{"compound": "monoclinic Rb₅LiNiSi₂O₈", "space_group": "C2/c, monoclinic", "method": "r2SCAN+U", "E_f [eV per atom]": -2.28}
{"compound": "monoclinic Li₃CeZr₂S₆", "space_group": "C2/m, monoclinic", "method": "r2SCAN meta-GGA", "E_f [eV per atom]": -1.81}
{"compound": "monoclinic LiTl₂US₄", "space_group": "P2/m, monoclinic", "method": "r2SCAN meta-GGA", "E_f [eV per atom]": -1.18}
{"compound": "tetragonal Cu₂IrGa", "space_group": "P4/mmm, tetragonal", "method": "r2SCAN meta-GGA", "E_f [eV per atom]": -0.21}
{"compound": "triclinic C₁₄H₁₈Cl₂N₂Pd", "space_group": "P1̄, triclinic", "method": "r2SCAN+rVV10", "E_f [eV per atom]": -0.15}
{"compound": "hexagonal RhPtIn", "space_group": "P6₃/mmc, hexagonal", "method": "r2SCAN meta-GGA", "E_f [eV per atom]": -0.33}
{"compound": "C11H20N2O2", "space_group": "Pc", "method": "r2SCAN+rVV10", "E_f [eV per atom]": -0.29}
{"compound": "triclinic CoFeV₄O₁₂", "space_group": "P1, triclinic", "method": "r2SCAN+U", "E_f [eV per atom]": -2.16}
{"compound": "CaAg4Au4", "space_group": "I4/mmm", "method": "r2SCAN meta-GGA", "E_f [eV per atom]": -0.23}
{"compound": "rhombohedral La₂H₄Po", "space_group": "R3̄m, rhombohedral", "method": "r2SCAN meta-GGA", "E_f [eV per atom]": -0.94}
{"compound": "monoclinic SrCa₃Pd", "space_group": "Pm, monoclinic", "method": "r2SCAN meta-GGA", "E_f [eV per atom]": -0.29}
{"compound": "orthorhombic Cr₁₃Mn₃", "space_group": "Amm2, orthorhombic", "method": "r2SCAN meta-GGA", "E_f [eV per atom]": 0.02}
{"compound": "tetragonal Cu₂FeSnS₄", "space_group": "I4̄2m, tetragonal", "method": "r2SCAN meta-GGA", "E_f [eV per atom]": -0.48, "experimental value": "formation enthalpy -417.3 kJ/mol (298.15 K, calorimetry of reaction from binary sulfides)"}
{"compound": "orthorhombic KNa₂CuBr₄", "space_group": "Cmcm, orthorhombic", "method": "r2SCAN+rVV10", "E_f [eV per atom]": -1.46}
{"compound": "orthorhombic Y₂ScZrSb₂", "space_group": "Immm, orthorhombic", "method": "r2SCAN+rVV10", "E_f [eV per atom]": -0.97}
{"compound": "orthorhombic Ca₂YIn₂", "space_group": "Pnma, orthorhombic", "method": "r2SCAN meta-GGA", "E_f [eV per atom]": -0.50}
{"compound": "cubic Nb₆PtIn", "space_group": "Pm3̄, cubic", "method": "r2SCAN meta-GGA", "E_f [eV per atom]": -0.24}
{"compound": "orthorhombic SrPa₂F₁₁", "space_group": "Ibam, orthorhombic", "method": "r2SCAN meta-GGA", "E_f [eV per atom]": -4.14}
{"compound": "CsCl-type CoSi", "space_group": "Pm-3m", "method": "r2SCAN meta-GGA", "E_f [eV per atom]": -0.33, "experimental value": "CoSi (P213): formation enthalpy -95.9 kJ/mol (298 K)"}
{"compound": "tetragonal Zr₈CuAl₂", "space_group": "P4/mmm, tetragonal", "method": "r2SCAN meta-GGA", "E_f [eV per atom]": -0.17}
{"compound": "rhombohedral Ir₃InB", "space_group": "R3̄m, rhombohedral", "method": "r2SCAN meta-GGA", "E_f [eV per atom]": -0.20}
{"compound": "cubic LiNbCoGa", "space_group": "F4̄3m, cubic", "method": "r2SCAN meta-GGA", "E_f [eV per atom]": -0.31}
{"compound": "Y2Se", "space_group": "Cmcm", "method": "r2SCAN+rVV10", "E_f [eV per atom]": -1.35}
{"compound": "tetragonal CaPd₂SiP", "space_group": "I4mm, tetragonal", "method": "r2SCAN meta-GGA", "E_f [eV per atom]": -0.91}
{"compound": "hexagonal CrRuP", "space_group": "P6̄2m, hexagonal", "method": "r2SCAN meta-GGA", "E_f [eV per atom]": -0.58}
{"compound": "Ta2PdPt", "space_group": "Cmmm", "method": "r2SCAN meta-GGA", "E_f [eV per atom]": -0.49}
{"compound": "monoclinic Rb₃Pm₂ErO₆", "space_group": "C2/m, monoclinic", "method": "r2SCAN meta-GGA", "E_f [eV per atom]": -2.88}
{"compound": "Fe7B3", "space_group": "P63mc", "method": "r2SCAN meta-GGA", "E_f [eV per atom]": -0.15}
{"compound": "cubic TiTa₃N₄", "space_group": "Pm3̄m, cubic", "method": "r2SCAN meta-GGA", "E_f [eV per atom]": -1.24}
{"compound": "hexagonal Y₄N₃S", "space_group": "P6₃/mmc, hexagonal", "method": "r2SCAN meta-GGA", "E_f [eV per atom]": -2.03}
{"compound": "trigonal CuZnF₆", "space_group": "P3̄1c, trigonal", "method": "r2SCAN meta-GGA", "E_f [eV per atom]": -1.76}
{"compound": "ZnCr2O4", "space_group": "Fd-3m", "method": "r2SCAN+U", "E_f [eV per atom]": -2.26, "experimental value": "formation enthalpy -1550 kJ/mol (298 K, thermochemical tables)"}